Simulation summary

Calculations on MoSeTe in P-6m2 with PBE+D3(BJ) yield a formation energy of -0.5 eV per atom.
Calculations on hexagonal Laves phase Fe2Sc (spins alternating (11-20) planes) with GGA-PBEsol (remark: doubtful) yield a magnetic moment of 0.1 μB per atom. Experimentally, Fe2Sc (P63/mmc) has a net moment of 0.967 μB/atom (at 4.2 K, by magnetometry).
Calculations on AlB2N3 in Cm (at 2 GPa) with mBJ (remark: doubtful) yield a hole mass (harmonic mean over directions) of 1.140 m_e.
With LDA, we obtain for AgRb5Te3 in P-62m (at 2 GPa) a volume of 38 Å³ per atom.
Calculations on W2TiTa2C5 in C2/m with LDA yield a volume of 10 Å³ per atom.
Calculations on TaLi7O6 in R3 with GGA-PBE yield a calculated band gap of 4.4 eV.
With r²SCAN+rVV10, we obtain for HgMn3Te4 in P-3m1 a density of states within about 0.2 eV of the Fermi level of 0.472 states/eV per atom, a spin polarisation near the Fermi level of 23.72 % and a largest spin moment on one atom of 4.031 μB.
Calculations on CdBaPF in P4/nmm with GGA-PBEsol yield a lowest optical phonon at the zone centre (negative if imaginary) of 58.85 cm⁻¹.
With PBE+D3, we obtain for RbNa3F4 in Imma (Imma order with 50% unlike pairs) an energy relative to the Cmmm order of 67.66 meV/atom.
With r²SCAN, we obtain for rocksalt scandium(III) nitride a volume of 11 Å³ per atom. In experiments on it, the volume is 10.94 Å³/atom (diffraction).
With PBE+D3(BJ), we obtain for Rb2SeCl3I3 in R3m a hole mass (harmonic mean over directions) of 1.075 m_e.
Calculations on ferroelectric LiTaO3 in R3c (-1.5% uniaxial strain along [11-20]) with GGA-PBE (remark: without LO-TO splitting) yield a highest zone-center phonon of 886 cm⁻¹.
Calculations on β-tin monotelluride (+1% biaxial strain in the (001) plane) with GGA-PBE yield an energy relative to the unstrained cell of 2.333 meV/atom and a mean in-plane stress, positive in tension of 1.086 GPa.
With LDA, we obtain for BiPO4 in Cmcm (+2.25% biaxial strain in the (010) plane, other dimensions held) a calculated band gap of 3.7 eV. Experiment gives unstrained BiPO4 (phase not stated) an optical gap of 4.2 eV (Tauc-type extrapolation, hydrothermal powder, UV-Vis diffuse reflectance).
With HSE06@PBE, we obtain for Ba2OFCl in Cmme a calculated band gap of 4.6 eV.
Calculations on AlGaIn2P4 in P-4m2 (+1% biaxial strain in the (001) plane, other dimensions held) with PET-OMat-S (machine-learned potential) yield an energy relative to the unstrained cell of 2.218 meV/atom and a mean in-plane stress, positive in tension of 1.475 GPa.
With r²SCAN, we obtain for chromic anhydride in Ama2 (remark: doubtful) a hole mass (harmonic mean over directions) of 2.208 m_e.
With r²SCAN, we obtain for Mn2Sr2O5 in Pbam a largest spin moment on one atom of 3.680 μB. Experiment gives it an ordered moment of 3.44 μB (for Mn, at 20 K, by neutron diffraction, on a powder).
Calculations on RuRh2Co2 in I4/mmm with GGA-PBE (remark: doubtful: it includes the strain energy of another functional's geometry) yield a formation energy of 0.1 eV per atom.
Calculations on CdMgS2 in P3m1 (+4.5% uniaxial strain along [11-20], other dimensions held) with GGA-PBE yield a mean distance to the nearest neighbour of 2.522 Å, a shortest distance from S to its first shell of neighbours of 2.498 Å and a longest distance from S to its first shell of neighbours of 2.591 Å.
With revTPSS, we obtain for hcp Ni in P63/mmc (spins alternating (11-20) planes) a magnetic moment of 0.0 μB per atom. In the lab, Ni (fcc, Fm-3m) shows a saturation moment per atom of 0.61 μB (0 K).
Calculations on RuNi4Si10 in Immm with PET-OMat-S (machine-learned potential) (remark: without LO-TO splitting) yield a highest zone-center phonon of 388 cm⁻¹.
With rev-vdW-DF2, we obtain for tungsten(IV) telluride in R3m a density of 9.464 g/cm³, a mean distance to the nearest neighbour of 2.737 Å, a lattice constant a of 3.541 Å, a lattice constant c of 21.29 Å and a mean distance from the Te site to its 3 nearest neighbours of 2.737 Å. In the lab, WTe2 (orthorhombic, Pmn21) shows a density of 9.51 g/cm³.
Calculations on Mg3ZnO4 in Cmmm (-2.4% uniaxial strain along [010]) with GGA-PBE yield an energy relative to the unstrained cell of 3.647 meV/atom and a uniaxial stress, positive in tension of -5.043 GPa.